Q: What does DFT-PBE give for MnNi₆Al [P4/mmm, no. 123]?
A: The computed energy gap is 0.0 eV.

Q: What does DFT-PBEsol give for hexagonal close-packed Ru (remark: without LO-TO splitting)?
A: The highest optical phonon frequency at Γ is 268 cm⁻¹.

Task: estimate the DFT-PBEsol result for Mg₂NiH₄ [Cmmm, no. 65].
Answer: formation enthalpy -0.2 eV/atom

Q: What does DFT-PBEsol give for L12 AuCu3 [Pm-3m]?
A: The volume per atom is 13 A^3/atom.
As measured, AuCu3 (Pm-3m) has a volume of 13.08 Å³/atom (diffraction).

Q: What does revPBE give for MgZnF₄ [Cmmm, no. 65] ((001) in-plane biaxial strain of -1.5%)?
A: The E(ε) − E(0) is 2.413 meV/atom and the average in-plane stress (tensile positive) is -2.183 GPa.

Q: What does PET-MAD-S 1.6 (machine-learned potential) give for RbCuTiN₂ [P4̄m2, no. 115] (-1.5% uniaxial strain parallel to [100])?
A: The E(ε) − E(0) is 1.585 meV/atom and the σ (uniaxial, tension positive) is -1.919 GPa.

Task: estimate the DFT-PBE result for Ag₂S [Pn3̄m, no. 224].
Answer: computed energy gap 1.4 eV
When Ag2S (P21/c) is measured, the band gap is 1.1 eV.

Q: What does DFT-PBE give for TaWCo6 [P-6m2] (-3% uniaxial strain along [0001])?
A: The DOS within ~0.2 eV of E_F is 0.892 states/eV per atom.

Task: estimate the DFT-PBEsol result for a 2D form of PtTa₂S₄Se₂ (remark: doubtful).
Answer: work function Φ 5.3 eV

Task: estimate the DFT-PBE result for In₂NAs [R3m, no. 160].
Answer: volume per atom 22 A^3/atom

Task: estimate the GFN1-xTB (tight binding) result for Ga5P4As [I-4].
Answer: compression modulus 67 GPa

Q: What does hybrid DFT (HSE06) give for a 2D form of GeSnSe₄ (remark: doubtful: the step to a band edge, which was taken from another method's bands, may not hold here)?
A: The computed energy gap is 0.9 eV.